Computed values

Compound	Symmetry	Case	measured	Functional	Remark	Result
Ca2OsBiO6	R-3	-3% biaxial strain in the (0001) plane	-	HSE06 hybrid DFT	-	a 5.680 Å; average nearest-neighbour interatomic distance 2.053 Å
monoclinic SrH4O2Br2	C2/m	-	-	SG4	-	conduction-band effective mass 0.45 m_0
triclinic C5H9NO3S	P1	at 1.5 gigapascals	-	rVV10	-	minimum optical phonon frequency ω_min at the Γ point (imaginary modes negative) 83.94 cm⁻¹
tetragonal Nb4Cd3	I4/mmm	-	-	PET-OMat-S (machine-learned potential)	-	B0 92 GPa
trigonal Cd3Be5S4Se4	P3m1	at 8 gigapascals	-	GGA-PBEsol	-	theoretical minimum direct energy gap 0.519 eV
L12 Fe3Ga	Pm-3m	-1% [110] uniaxial strain	unstrained Fe3Ga (Pm-3m): volume 12.45 Å³/atom (diffraction)	MACE-MPA-0 (machine-learned potential)	-	V/N 12.2 Å³/atom
cubic BaSrBiSbO6	F-43m	-	-	HSE06 hybrid DFT	-	V/N 15.4 Å³/atom
orthorhombic CsNpAgS3	Cmcm	-	-	DFT-LDA	-	total magnetic moment per atom 0.50 μ_B/atom
orthorhombic Li2UO4	Cmmm	-	-	r2SCAN meta-GGA	without LO-TO splitting	highest-frequency Γ mode without LO–TO splitting 718 cm⁻¹
monoclinic ZrTa6C7	C2/m	(001) biaxial strain, ε = +2%	-	SCAN	-	electronic density of states near the Fermi level (within about 0.4 eV) 0.295 states/eV per atom
tetragonal ordered Cd0.25Zn0.75Se	I-42m	-	-	GGA-PBEsol	-	C33 81.02 GPa; C44 34.04 GPa; isotropic Poisson ratio (VRH) 0.325; longitudinal wave velocity of the polycrystalline aggregate 4.160 km/s; vt (polycrystal) 2.117 km/s; Debye temperature from elastic constants 245.7 K
hexagonal Nb4Zn3	P6/mmm	-	-	DFT-LDA	-	V/N 15.3 Å³/atom
orthorhombic ZnSnN2	Pna21	-	-	GLLB-SC	-	hole eff. mass (directional harmonic avg.) 0.257 m_0
MgNa2SnS4	P-42m	-	-	HSE06 hybrid DFT	-	theoretical electronic band gap 2.72 eV
tetragonal FeIr4Mg3	P4/mmm	-	-	r2SCAN meta-GGA	-	V/N 14.3 Å³/atom
monoclinic MoRh2Al5	Cm	-	-	r2SCAN meta-GGA	-	electronic density of states near the Fermi level (within about 0.2 eV) 0.392 states/eV per atom
orthorhombic La4ZnPdN4	Cmmm	-	-	GGA-PBEsol	-	V/N 17.4 Å³/atom
orthorhombic WIr	Cmmm	[001]–[100] shear strain: +4.5%	-	MGGAC	-	theoretical electronic band gap 0.00 eV
BNH2	P43212	at 1.5 GPa	-	r2SCAN+D3(BJ)	-	conduction-band effective mass 1.40 m_0
tetragonal ordered Ba0.5Sr0.5Te	P4/mmm	-	-	GGA-PBEsol	-	C33 82.06 GPa; C44 12.45 GPa; isotropic Poisson ratio (VRH) 0.258; longitudinal wave velocity of the polycrystalline aggregate 3.423 km/s; vt (polycrystal) 1.954 km/s; Debye temperature from elastic constants 190.3 K
monoclinic InAl3BAs5	Cm	-	-	GW (G₀W₀@HSE06)	-	theoretical minimum direct energy gap 1.756 eV
Na2OsCl6	R-3	-	-	revTPSS	-	total magnetic moment per atom 0.22 μ_B/atom
orthorhombic Na2NiO2	Immm	(100) biaxial strain, ε = -0.5%	-	GGA-PBEsol	-	hole eff. mass (directional harmonic avg.) 3.484 m_0; strain energy per atom 0.411 meV atom⁻¹; mean in-plane stress σ∥ (positive = tensile) -0.853 GPa
orthorhombic CoPtZrSi2	F222	-	-	GGA-PBEsol	-	theoretical electronic band gap 0.00 eV
tetragonal Zr2PdNi3In2	P-4m2	-	-	DFT-LDA	-	electronic density of states near the Fermi level (within about 0.2 eV) 0.755 states/eV per atom
Cu3Se2	R32	-	Cu3Se2 (P-421m): volume 17.56 Å³/atom (diffraction)	SCAN+rVV10	-	V/N 16.3 Å³/atom
trigonal MoTi2SnS8	P3m1	-	-	rVV10	-	formation enthalpy -0.97 eV/atom
tetragonal K5CuO2Te	P4/mmm	-	-	r2SCAN meta-GGA	-	density ρ 2.685 g/cm³; average nearest-neighbour interatomic distance 2.498 Å; a 5.379 Å; c lattice constant 8.949 Å; mean bond length between the K site and its 2 nearest neighbours 2.700 Å
monoclinic CsNa2TaSe3O	Cm	-	-	LAK	-	hole eff. mass (directional harmonic avg.) 1.237 m_0
trigonal CoCu	P3m1	-	-	TM	-	theoretical electronic band gap 0.00 eV
triclinic ordered CuZn0.5Cd0.5GaS3	P1	(001) biaxial strain, ε = +2.4%	-	evGW0@PBEsol	-	theoretical electronic band gap 1.13 eV
monoclinic ReRuIr4	P2/m	-	-	PET-OMat-S (machine-learned potential)	-	minimum optical phonon frequency ω_min at the Γ point (imaginary modes negative) 85.05 cm⁻¹